{"compound": "Sc8AlInN10", "space_group": "P2/m, monoclinic", "system": "(001) in-plane biaxial strain of +4.5%", "method": "HSE06", "remark": "doubtful: the step to a band edge, which was taken from another method's bands, may not hold here", "calculated lowest direct band-gap energy E_dir [eV]": 1.276}
{"compound": "Al", "space_group": "Fm-3m", "method": "SevenNet-0 (machine-learned potential)", "longitudinal sound velocity vl (polycrystalline) [km s⁻¹]": 6.366, "transverse elastic wave velocity in the polycrystal [km s⁻¹]": 2.857, "elastic Debye temperature θD [K]": 377.2, "experiment": "longitudinal speed of sound 6400 m/s (298 K), transverse speed of sound 3.08 km/s (mean value), Debye temperature 428 K (compiled low-temperature limit)"}
{"compound": "Ga7P4As2Sb", "space_group": "Cm, monoclinic", "method": "SevenNet-l3i5 (machine-learned potential)", "Hill shear modulus [GPa]": 33.79, "Hill Young's modulus EH [GPa]": 86.22, "Poisson's ratio (Voigt–Reuss–Hill average)": 0.276, "calculated Vickers hardness (empirical relation) [GPa]": 5.102, "longitudinal sound velocity vl (polycrystalline) [km s⁻¹]": 4.864, "transverse elastic wave velocity in the polycrystal [km s⁻¹]": 2.705}
{"compound": "Sn2SSe2Te", "space_group": "P3m1", "method": "PBE+D3(BJ)", "near-Fermi-level density of states (DOS, window half-width ≈ 0.2 eV) [states/eV per atom]": 0.465}
{"compound": "orthorhombic tridymite (SiO2)", "space_group": "C2221", "method": "Tersoff (force field)", "average volume per atom [Å3/atom]": 15.7, "experiment": "volume 15.08 Å³/atom (diffraction)"}
{"compound": "rocksalt ZrN", "space_group": "Fm-3m, cubic", "method": "r2SCAN", "average volume per atom [Å3/atom]": 12.1, "experiment": "volume 11.99 Å³/atom (diffraction)"}
{"compound": "Mn2IrPd", "space_group": "C2/m", "system": "+2% biaxial strain in the (001) plane, other dimensions held", "method": "PBEsol", "mean distance to the closest neighbouring atom [angstrom]": 2.641, "shortest Ir nearest-neighbour distance [angstrom]": 2.633, "distance from Ir to its farthest first-shell neighbor [angstrom]": 2.816}
{"compound": "ilmenite-type LiNbO3", "space_group": "R-3", "system": "-1.2% biaxial strain in the (10-10) plane", "method": "PBEsol", "remark": "doubtful", "harmonic average of the effective mass of holes over crystal directions [mₑ]": 1.691}
{"compound": "Pt2Ru2GeSi3", "space_group": "Pm", "system": "-1.5% biaxial strain in the (001) plane", "method": "PET-OMAD-S (machine-learned potential)", "average volume per atom [Å3/atom]": 14.0}
{"compound": "TiNbO4", "space_group": "I-4m2, tetragonal", "method": "HSEsol", "calculated band gap [eV]": 0.00}
{"compound": "CoIn2O4", "space_group": "Fd-3m", "method": "PBE+U", "net magnetic moment μ [Bohr magnetons per atom]": 0.00}
{"compound": "In2NBr", "space_group": "R3m", "method": "PET-OMAD-S+D3(BJ) (machine-learned potential)", "average volume per atom [Å3/atom]": 22.1}
{"compound": "ordered InTe0.5Se0.5", "space_group": "Cm, monoclinic", "method": "rev-vdW-DF2", "remark": "doubtful: the gap is so narrow that the bands may be crossed or inverted", "calculated lowest direct band-gap energy E_dir [eV]": 0.084}
{"compound": "Sr2TiSnO6", "space_group": "I4/m, tetragonal", "system": "+1% uniaxial strain parallel to [001]", "method": "rigid-ion Morse (force field)", "remark": "doubtful", "strain energy [meV per atom]": 0.758, "axial stress under uniaxial loading (tensile positive) [GPa]": 1.849}
{"compound": "wurtzite AlN", "system": "-0.8% uniaxial strain parallel to [0001]", "method": "MEAM (force field)", "remark": "without LO-TO splitting", "ω_max(Γ) [cm-1]": 803, "experiment": "AlN (F-43m): highest zone-centre phonon 646 cm⁻¹ (film, infrared spectroscopic ellipsometry)"}
{"compound": "ordered Hf0.4Ti0.6N", "space_group": "I4/mmm, tetragonal", "method": "PBEsol", "average volume per atom [Å3/atom]": 10.3}
{"compound": "KLaSn2O6", "space_group": "P4/mmm, tetragonal", "system": "+2% equibiaxial strain in (110), other strain components zero", "method": "PBEsol+SOC", "me* [mₑ]": 0.18}
{"compound": "HfSe2", "space_group": "P21/c", "system": "+1% biaxial strain in the (100) plane", "method": "r2SCAN", "strain energy [meV per atom]": 2.290, "average in-plane stress (σxx + σyy)/2 (tensile > 0) [GPa]": 1.567}
{"compound": "NiPS3", "space_group": "C2/m, monoclinic", "method": "rVV10", "lattice constant a [angstrom]": 5.868, "unit-cell parameter b [angstrom]": 10.17, "c-axis lattice parameter [angstrom]": 6.611, "density [g/cc]": 3.275, "mean distance to the closest neighbouring atom [angstrom]": 2.141, "cell angle beta (conventional cell) [°]": 107.1, "experiment": "a = 5.808, b = 10.095, c = 6.63 Å (powder X-ray diffraction, on the paper's own axes)"}
{"compound": "SrTiO3", "space_group": "P4mm, tetragonal", "method": "GW (G0W0 from PBE)", "calculated lowest direct band-gap energy E_dir [eV]": 3.725, "experiment": "SrTiO3 (perovskite, Pm-3m): smallest direct gap 3.75 eV (ellipsometry)"}
{"compound": "Mg4ZnO5", "space_group": "I4/m", "method": "MACE-MPA-0 (machine-learned potential)", "enthalpy of formation [eV per atom]": -2.56}
{"compound": "Sb2O5", "space_group": "P21/c", "method": "r2SCAN", "remark": "doubtful", "harmonic average of the effective mass of holes over crystal directions [mₑ]": 1.234}
{"compound": "CsBiF4", "space_group": "R-3m, rhombohedral", "system": "at p = 1.5 GPa", "method": "rev-vdW-DF2", "average volume per atom [Å3/atom]": 19.7}
{"compound": "In4PAsSb2", "space_group": "P3m1, trigonal", "system": "(0001) in-plane biaxial strain of -0.75%", "method": "PBEsol", "strain energy [meV per atom]": 1.504, "average in-plane stress (σxx + σyy)/2 (tensile > 0) [GPa]": -0.804}